Calculated properties

With DFT (PBE), we obtain for cubic Pb₄C₃Ge (No. 215) a lattice constant a of 5.630 Å, a density of 8.724 g/cm³, a mean distance to the nearest neighbour of 2.414 Å, a shortest distance from Ge to its first shell of neighbours of 2.613 Å and a longest distance from Ge to its first shell of neighbours of 2.613 Å. Calculations on orthorhombic PtSn₄ (No. 68) (+3% [001] uniaxial strain, lateral dimensions fixed) with DFT (r2SCAN) yield a calculated band gap of 0.00 eV. In experiments on unstrained PtSn4 (orthorhombic PtSn4 type, Ccce), the band gap is 0 eV (metallic, no gap). With DFT (PBE), we obtain for trigonal MgZn₅S₃Se₃ (No. 156) an energy of formation of -0.85 eV/atom. With DFT (PBE), we obtain for LaAgV2O6 (P4/mmm) (at 8 GPa) a volume of 11.0 Å³/atom. Calculations on trigonal In₂AlN₃ (No. 156) (ε_biax = +1% in the (0001) plane) with DFT (PBE) yield a strain normal to the (0001) plane of -0.627 %. With DFT (PBEsol), we obtain for CdZnSnO4 (Imma) (+1.6% biaxial strain in the (010) plane) an energy relative to the unstrained cell of 4.057 meV/atom and a mean in-plane stress, positive in tension of 3.348 GPa. Calculations on Sn4S5Se3 (Cm) (Cm order with 50% unlike pairs) with PBE+D3(BJ) yield an energy relative to the Cm order with 33% unlike pairs of -4.797 meV/atom. Calculations on tetragonal BaTiGe (No. 129) (ε_biax = +1.6% in the (001) plane) with SevenNet-l3i5 (machine-learned potential) yield an energy relative to the unstrained cell of 2.192 meV/atom and a mean in-plane stress, positive in tension of 0.674 GPa. With DFT (PBEsol), we obtain for tetragonal ZnFeO₂ (No. 123) a density of 6.451 g/cm³, a mean distance to the nearest neighbour of 1.990 Å, a lattice constant a of 3.746 Å, a lattice constant c of 2.811 Å and a mean distance from the Zn site to its 8 nearest neighbours of 2.342 Å. With DFT (PBEsol), we obtain for hexagonal HfCd₂ (No. 194) (ε_biax = +1% in the (0001) plane) a volume of 20.4 Å³/atom. Calculations on Ga4Se3S (P3m1) (+1% biaxial strain in the (0001) plane) with PBE+D3 yield a hole mass (harmonic mean over directions) of 0.234 m_e and a mean in-plane stress, positive in tension of 1.002 GPa. Calculations on tetragonal MnFeNi₆ (No. 123) (-3.6% biaxial (001) strain at constant perpendicular cell length) with DFT (LDA) yield a density of states within about 0.2 eV of the Fermi level of 0.936 states/eV per atom, a spin polarisation near the Fermi level of -5.41 % and a largest spin moment on one atom of 2.704 μB. Calculations on monoclinic PtPd₃Si₄ (No. 6) with DFT (PBE) yield a volume of 15.1 Å³/atom. Calculations on half-Heusler VNiAs (F-43m) with DFT (PBEsol) yield a lowest optical phonon at the zone centre (negative if imaginary) of 213.6 cm⁻¹. With DFT (r2SCAN), we obtain for α-cesium tin iodide a volume of 48.7 Å³/atom. When CsSnI3 (Pnma) is measured, the volume is 43.59 Å³/atom (300 K, diffraction). Calculations on monoclinic SbFeO₂F₂ (No. 15) with DFT (PBEsol) yield a volume of 13.1 Å³/atom. Experiment gives it a volume of 13.15 Å³/atom (293 K, diffraction). With PET-OMat-S+D3(BJ) (machine-learned potential), we obtain for rhombohedral In₃AlPAs₃ (No. 160) (ε_biax = +1.5% in the (0001) plane) an energy relative to the unstrained cell of 4.352 meV/atom and a mean in-plane stress, positive in tension of 1.768 GPa. With DFT (LDA), we obtain for rhombohedral AuAg₃In (No. 160) (ε_biax = +1.5% in the (0001) plane) a density of states within about 0.2 eV of the Fermi level of 0.289 states/eV per atom. With PBE+D3(BJ), we obtain for BaO (P4/nmm) a mean electron mass of 0.44 m_e. In experiments on BaO (phase not stated), the electron mass is 0.59 m_e (600 K, Hall mobility). Calculations on cubic zirconium nitride fluoride (No. 216) (uniaxial [001] strain of -1%) with DFT (PBE) yield a mean electronic relative permittivity of 6.736. Calculations on MgSn3O4 (P4/mmm) with DFT (PBE) yield a density of 5.218 g/cm³, a mean distance to the nearest neighbour of 2.219 Å, a lattice constant a of 3.352 Å, a lattice constant c of 12.59 Å and a mean distance from the Mg site to its 6 nearest neighbours of 2.230 Å. Calculations on a sheet of HfO2 (+2.4% biaxial strain in its plane) with PET-MAD-S 1.6 (machine-learned potential) yield an energy relative to the unstrained cell of 21.53 meV/atom and a mean in-plane stress, positive in tension of 4.547 N/m. With DFT (r2SCAN), we obtain for trigonal lanthanum lutetium oxide (No. 156) a mean electron mass of 1.13 m_e. With DFT (PBEsol), we obtain for trigonal InGaAl₂N₄ (No. 156) (uniaxial [11̄00] strain of +1%) a mean electron mass of 0.20 m_e.